Formula; Space group; Case; Functional; Remark; Result; experiment
SnHfCoO6; P6322, hexagonal; -; r²SCAN+U+rVV10; -; theoretical band-gap energy 1.12 eV; -
Ca3LaSb3; R3c; (01-12) surface; r²SCAN+rVV10; -; surface energy σ 0.87 J/m²; -
Co2Cu4K2S5; I4/mmm, tetragonal; -; PBEsol; the magnetic order is undecided; net spin moment 0.11 μ_B/atom; -
Ta3ScN6; R3, rhombohedral; -; r2SCAN; -; net spin moment 0.00 μ_B/atom; -
CrTiMoO6; P-421m; -; r²SCAN+U; -; volume per atom 10.6 Å3/atom; -
Pd6CoSr2; Fm-3m, cubic; -; r2SCAN; -; bulk modulus K 96 GPa; -
Hf2Sc6H15; Imm2, orthorhombic; -; r2SCAN; -; "modulus of rigidity (G) 73 GPa; Young's modulus E 179 GPa"; -
PaCsTe3; Pm-3m, cubic; -; HSEsol; -; theoretical band-gap energy 0.72 eV; -
GaCrVN; Pmma, orthorhombic; -; r2SCAN; -; bulk modulus K 150 GPa; -
Ir3CoFe2; Cmmm, orthorhombic; -; r2SCAN; -; volume per atom 13.2 Å3/atom; -
BiSbTe3; P21/m; start: HSE06; G0W0 from HSE06 with spin-orbit coupling; -; "G₀W₀ margin of the topological class 0.03 eV; E_inv (G0W0, negative for inverted bands) -0.03 eV; lasting inversion energy from one-shot GW -0.03 eV"; -
calcite-type CrBO3; -; -; r²SCAN+U; the magnetic order is undecided; net spin moment 0.60 μ_B/atom; -
CuCoO5As; Pnnm, orthorhombic; -; r²SCAN+U+rVV10; -; "largest local moment 2.34 μB; magnetization 0.00 T; E(lowest non-FM order) − E(FM) -54 meV per magnetic atom"; -
Ta3OsNi4Te4; P2/m, monoclinic; -; r²SCAN+rVV10; -; net spin moment 0.00 μ_B/atom; -
AlB8; P-1, triclinic; -; r2SCAN; -; formation energy -0.03 eV/atom; -
CoMnTi2; Fm-3m, cubic; (110) face; r2SCAN; -; work function φ 4.47 eV; -
Ti4PbSiC2; P-6m2; -; r2SCAN; -; volume per atom 14.2 Å3/atom; -
NiFeMn3Si5; P212121, orthorhombic; -; r2SCAN; -; "modulus of rigidity (G) 112 GPa; Young's modulus E 279 GPa"; -
Cu3SiO5; Cmc21, orthorhombic; -; r2SCAN; -; net spin moment 0.00 μ_B/atom; -
Ti2GeO3; Cmc21, orthorhombic; -; r²SCAN+U; -; "mass density 4.57 g/cm³; energy above the convex hull of competing phases 48 meV/atom"; -
IrRuO4; Cmmm, orthorhombic; -; r²SCAN+rVV10; -; formation energy -1.12 eV/atom; -
MnCoYF7; P212121, orthorhombic; -; r²SCAN+U; -; formation energy -3.36 eV/atom; -
NiSrF6; P42/mcm, tetragonal; -; r2SCAN; -; volume per atom 13.1 Å3/atom; NiSrF6 (R-3m): volume 12.02 Å³/atom (diffraction)
CsBPO4F; P213; wavelength: 589; HSE06 with independent particles; -; "α at 589 nm based on the HSE06 electronic structure 0 per μm; ε∞ (HSE06-IPA) 2.40; constringence from HSE06 hybrid-functional bands 94.6"; -
HgMg4O5; P63/mmc, hexagonal; -; r²SCAN+rVV10; -; formation energy -2.49 eV/atom; -
Ta2ZrGe3; P21/c, monoclinic; -; r2SCAN; -; "mass density 10.58 g/cm³; energy above the convex hull of competing phases 83 meV/atom; cohesive energy (E_coh) 6.02 eV/atom"; -
In2WO3; P-1; -; r2SCAN; -; formation energy -1.54 eV/atom; -
NbFe2Rh3; P4/mmm; -; r2SCAN; -; "mass density 10.29 g/cm³; energy above the convex hull of competing phases 56 meV/atom; cohesive energy (E_coh) 5.68 eV/atom; N(EF) 0.66 per eV per atom"; -
Sr2Zr7O16; R-3; -; HSE06; -; volume per atom 12.7 Å3/atom; -
V4MgO10; P-1, triclinic; -; r²SCAN+U; -; "mass density 3.54 g/cm³; energy above the convex hull of competing phases 20 meV/atom"; -
WGe; P4/nmm, tetragonal; -; r2SCAN; -; net spin moment 0.00 μ_B/atom; -
MgNi5As4; P42mc; -; PET-MAD, harmonic, on a structure that the potential relaxed and DFT didn't; -; "lowest Γ-point optical phonon frequency from a machine-learned potential (negative if imaginary) 58 cm^-1; MLIP highest zone-center phonon frequency without the non-analytical correction 322 cm^-1; phonon ω_min over cell-doubling q (ML potential, < 0 if imaginary) 34 cm^-1; MLIP minimum phonon frequency ω_min (negative if imaginary, otherwise 0) 0 cm^-1; highest phonon wavenumber calculated with a machine-learning force field 326 cm^-1; average vibrational frequency calculated with a machine-learned force field 178 cm^-1"; -